Computed values

γ-AlTi [P4/mmm, no. 123]
functional: PET-MAD-S 1.6 (machine-learned potential)
remark: without LO-TO splitting
highest zone-center phonon: 335 cm-1

monoclinic GeSi$_{3}$TaTi [C2, no. 5]
functional: DFT (r2SCAN)
volume: 14.6 Å³/atom

tetragonal ordered AlP$_{0.25}$Sb$_{0.75}$ [I$\bar{4}$2m, no. 121]
functional: vdW-DF2
lowest optical phonon at the zone centre (negative if imaginary): 79.63 cm⁻¹

In4SbPBi2 [I-4]
functional: AM05
volume: 33.8 Å³/atom

monoclinic Br$_{5}$ClNa$_{2}$Th [Cm, no. 8]
functional: rVV10
computed band gap: 3.81 eV

Zn2Sn2P3Sb [C2]
functional: DFT-PBEsol
formation energy: -0.12 eV/atom

ScNi4Al [Cmmm]
functional: DFT-PBEsol
elastic Debye temperature: 495.5 K

triclinic AlNaP$_{2}$S$_{5}$Se [P1, no. 1]
functional: rVV10
formation energy: -0.69 eV/atom

monoclinic AsBi$_{4}$PSSe$_{3}$ [Cm, no. 8]
functional: PET-OMAD-S (machine-learned potential)
volume: 25.8 Å³/atom

triclinic AgKSSeZn [P$\bar{1}$, no. 2]
functional: SOGGA
hole mass (harmonic mean over directions): 0.510 m_e

trigonal CrSe$_{2}$Ti [P$\bar{3}$1m, no. 162]
functional: PBEsol+SOC
remark: doubtful: the cell and its end members may not have kept one structure
energy of mixing from TiSe and CrSe in the P63/mmc structure: 33.03 meV/atom

CsMg4Sb3 [P4/mmm]
functional: DFT (r2SCAN)
hole mass (harmonic mean over directions): 0.749 m_e

AgAuS [P21/m], +1% biaxial strain in the (100) plane
functional: SevenNet-l3i5+D3(BJ) (machine-learned potential)
volume: 22.2 Å³/atom

hexagonal C$_{2}$Hf$_{4}$SZn [P$\bar{6}$m2, no. 187]
functional: HISS
computed band gap: 0.00 eV

orthorhombic IrMn$_{2}$Rh$_{3}$Ta$_{2}$ [Fmmm, no. 69]
functional: hybrid DFT (HSE06)
remark: doubtful: it relaxed to a cell whose proportions differ from the given one's by over 8%
volume: 14.9 Å³/atom

rhombohedral IrNi$_{3}$Y$_{2}$ [R$\bar{3}$m, no. 166], on the lattice of Sc2IrNi3
functional: DFT (r2SCAN)
resistivity from phonons at 300 K (in the basal plane): 28.02 μΩ cm
resistivity from phonons at 300 K (along c): 30.11 μΩ cm
electron-phonon coupling constant λ: 0.414
electrons' mean free path at 300 K: 3.934 nm

hexagonal MgSe$_{2}$Sn [P6$_{3}$mc, no. 186]
functional: rVV10
remark: without LO-TO splitting
highest zone-center phonon: 293 cm-1

fcc Ru
functional: r2SCAN-L
volume: 13.8 Å³/atom
experiment: Ru (P63/mmc): volume = 13.55 Å³/atom (diffraction)

monoclinic Co$_{3}$Fe$_{2}$MnSi$_{6}$ [C2/m, no. 12]
functional: DFT (r2SCAN)
remark: doubtful
volume: 10.4 Å³/atom

Sr3BAsO3 [P63/mmc]
functional: r2SCAN50
computed smallest direct gap: 5.114 eV

cubic InIrZnZr [F$\bar{4}$3m, no. 216], +2% uniaxial strain along [110]
functional: hybrid DFT (HSE06)
volume: 17.3 Å³/atom

Mg2Hg4S3Se3 [P2/m]
functional: SevenNet-0 (machine-learned potential)
remark: without LO-TO splitting
highest zone-center phonon: 254 cm-1

tetragonal As$_{5}$Ga$_{6}$Sb [P$\bar{4}$m2, no. 115]
functional: r2SCAN+D3(BJ)-ATM
volume: 23.4 Å³/atom

YRhGe3 [I4mm]
functional: MS2
density of states within about 0.2 eV of the Fermi level: 0.291 states/eV per atom